DFT results

Crystal  Space group  Case  Theory  Remark  Result  experiment
L12 Ni$_3$Si  -  -  DFT-PBEsol  -  average volume per atom 10 Å³/atom  -
hexagonal FePdAs  P$\bar{6}$2m  -  DFT-PBE  doubtful  cell length c 3.704 Å  -
B2 CdAg  -  lattice fixed to that of MgAg  DFT-PBEsol  -  elastic constant C$_{44}$ 63.54 GPa; Poisson's ratio (Voigt–Reuss–Hill average) 0.402  -
orthorhombic Y$_4$Al$_4$Ge$_3$Si  Amm2  (001) plane strained biaxially by +1%  DFT (LDA)  -  average DOS within approximately ±0.4 eV of the Fermi level 0.299 states/eV per atom; strain energy 2.268 meV per atom; avg. in-plane stress (+ = tension) 1.850 GPa  -
orthorhombic LiAgCu  Imma  -  SevenNet-0 (machine-learned potential)  -  Hill shear modulus 21.57 GPa; Hill-averaged Young's modulus 58.53 GPa; Poisson's ratio (Voigt–Reuss–Hill average) 0.357; polycrystalline longitudinal elastic wave velocity v$_l$ 4.069 km s⁻¹; polycrystalline transverse sound velocity 1.921 km s⁻¹; Debye temperature (elastic) 250.9 K  -
tetragonal CaSnZnO$_3$  P4mm  -  rev-vdW-DF2  -  average volume per atom 16 Å³/atom  -
hexagonal SnSSe  P$\bar{6}$m2  -  LDA+SOC  -  computed energy band gap 0.0 eV  SnSSe (alloy, P-3m1): band gap 1.59 eV (nanostructure, diffuse reflectance)
tetragonal TaSiAs  P4/nmm  (001) plane strained biaxially by +1%  PET-OMAD-S (machine-learned potential)  -  strain energy 2.838 meV per atom; avg. in-plane stress (+ = tension) 2.802 GPa  -
monoclinic Mn$_2$GeMoO$_7$  Cm  -  MACE-MPA-0 (machine-learned potential)  -  average volume per atom 14 Å³/atom  -
trigonal NbWSSe$_3$  P3m1  (0001) plane strained biaxially by +2%  DFT-PBE  -  average DOS within approximately ±0.2 eV of the Fermi level 0.504 states/eV per atom  -
trigonal K$_2$GeF$_6$  P$\bar{3}$m1  -  DFT-r2SCAN  -  computed lowest direct bandgap 7.066 eV  -
monoclinic Mg$_{10}$GeBi  C2  (001) plane strained biaxially by +1.6%  AM05  -  average volume per atom 23 Å³/atom  -
c-Na$_3$PS$_4$  -  uniaxially strained by +4.5% along [111]  DFT-PBEsol  -  strain energy 0.656 meV per atom; uniaxial stress (tension positive) 0.301 GPa  -
SiGe  Pm  -  DFT-PBEsol  -  average volume per atom 21 Å³/atom  -
monoclinic PdNi$_7$Si$_8$  Cm  (001) in-plane biaxial strain of -3%, no out-of-plane cell relaxation  GFN1-xTB (tight binding)  doubtful: it relaxed to a cell whose proportions differ from the given one's by over 8%  strain energy 19.08 meV per atom; avg. in-plane stress (+ = tension) -7.924 GPa  -
MgCdZn2Te4  P3m1  -  HSE06@PBE  -  computed lowest direct bandgap 1.589 eV  -
ScBN2  R-3m  -  DFT-PBE  -  lowest optical-branch frequency at the BZ center (negative for an imaginary mode) -520.1 1/cm  -
monoclinic Hf$_8$C$_3$N$_3$  C2/m  C2/m-ordered, unlike-pair fraction 33%  SevenNet-0 (machine-learned potential)  -  ΔH$_f$ -1.2 eV/atom  -
rhombohedral ScAl$_3$O$_6$  R3  -  MACE-MPA-0 (machine-learned potential)  -  elastic constant C$_{44}$ 106.0 GPa; Poisson's ratio (Voigt–Reuss–Hill average) 0.268; polycrystalline longitudinal elastic wave velocity v$_l$ 9.529 km s⁻¹; polycrystalline transverse sound velocity 5.368 km s⁻¹; Debye temperature (elastic) 841.2 K  -
rhombohedral AlBNSb  R3m  -  LAK  -  average DOS within approximately ±0.2 eV of the Fermi level 0.144 states/eV per atom  -
WTe$_2$  -  ultrathin sheet, in-plane strain: +0.5%, biaxial  optB86b-vdW  -  strain energy 0.569 meV per atom; mean in-plane stress (σ$_{xx}$ + σ$_{yy}$)/2 (negative in compression) 0.542 N/m  -
tetragonal Zr$_2$PbSiO$_8$  I$\bar{4}$m2  uniaxially strained by +2.4% along [001]  DFT-PBEsol  -  computed energy band gap 2.0 eV  -
rhombohedral AlZrN$_2$  R$\bar{3}$m  -  PET-MAD-S 1.6 (machine-learned potential)  without LO-TO splitting  top zone-centre optical mode 734 1/cm  -
trigonal LaScO$_3$  P3m1  -  DFT-r2SCAN  -  m$_e$* 1.76 m_e  -